Calculated properties

crystal	symmetry	system	functional	volume per atom [Å³ per atom]	lab value
beta-gallium sesquioxide	C2/m, #12	ε_biax = -2.4% in the (100) plane	PET-OMat-S (machine-learned potential)	10.8	unstrained Ga2O3 (C2/m): volume = 10.44 Å³/atom (273 K, diffraction)
LaRu2P2	I4/mmm, #139	-	r2SCAN	17.8	-